TaW<sub>2</sub> (001) surface [Fmmm], 13.5 Å thin film by GGA-PBE -> work function φ 4.90 eV
delafossite CuRhO<sub>2</sub> by GGA-PBEsol -> average volume per atom 11.7 Å³/atom; vs lab value: volume 11.71 Å³/atom (diffraction)
wurtzite AlP [P63mc], (10-10) surface, 6.7 Å film by PET-OMat-S (machine-learned potential) -> surface energy γ 0.76 J/m²
Pb<sub>2</sub>O<sub>3</sub> (010) surface [P2<sub>1</sub>/c], 5.8 Å thin film by DFT-LDA -> conduction band minimum below the vacuum level 4.66 eV
CaCH2O3Cl [C2/m], Te substituting for Cl, 1 in 4 by r2SCAN+rVV10 -> calculated widest band gap in the vicinity of the Fermi level 1.909 eV, calculated HOMO-LUMO energy gap ΔE<sub>HL</sub> 0.660 eV
ordered Sn<sub>0.3125</sub>Ge<sub>0.6875</sub> [Pmm2], Ga replacing Sn (site 1 of 3), 1-in-10 replacement by r2SCAN meta-GGA -> density of states N(E) averaged over approximately E<sub>F</sub> ± 0.4 eV 0.110 states/eV per atom
Cd<sub>3</sub>S<sub>2</sub>Se (11-20) surface [P-3m1], 5.8 Å thin film by DFT-LDA (remark: doubtful: it includes the strain energy of another functional's geometry) -> surface energy γ 0.89 J/m²
ordered TiGe<sub>0.5</sub>Si<sub>1.5</sub> [P2], Nb replacing Ti (next to 2 Ge and 8 Si), 25% Nb substitution by r2SCAN meta-GGA -> density of states N(E) averaged over approximately E<sub>F</sub> ± 0.4 eV 0.276 states/eV per atom
InGaPSb [Pm], Pb replacing In (site 1 of 2), 1-in-8 replacement by GGA-PBEsol -> unit cell dimension a 5.999 Å, unit-cell parameter b 4.231 Å, unit-cell parameter c 8.544 Å, average of the 4 shortest interatomic distances from the doping site 2.800 Å, per-atom volume change ΔV/V<sub>0</sub> 1.097 %
MgNb<sub>2</sub>O<sub>6</sub> [P-42<sub>1</sub>m], Ir replacing Nb (site 1 of 2), 1-in-8 replacement by GGA-PBEsol -> unit cell dimension a 4.694 Å, unit-cell parameter c 9.325 Å, average of the 6 shortest interatomic distances from the doping site 1.965 Å, per-atom volume change ΔV/V<sub>0</sub> -0.657 %
MnCoF<sub>4</sub> [Cmmm] by GGA-PBEsol (remark: not the ground state) -> formation energy from the elements -1.91 eV atom⁻¹
VPtSi [F-43m], (110) surface, 6.2 Å film by GGA-PBE (remark: doubtful) -> average distance from each atom to its closest neighbor 2.457 Å, slab thickness between the outermost nuclei 4.141 Å, minimum interatomic distance 2.395 Å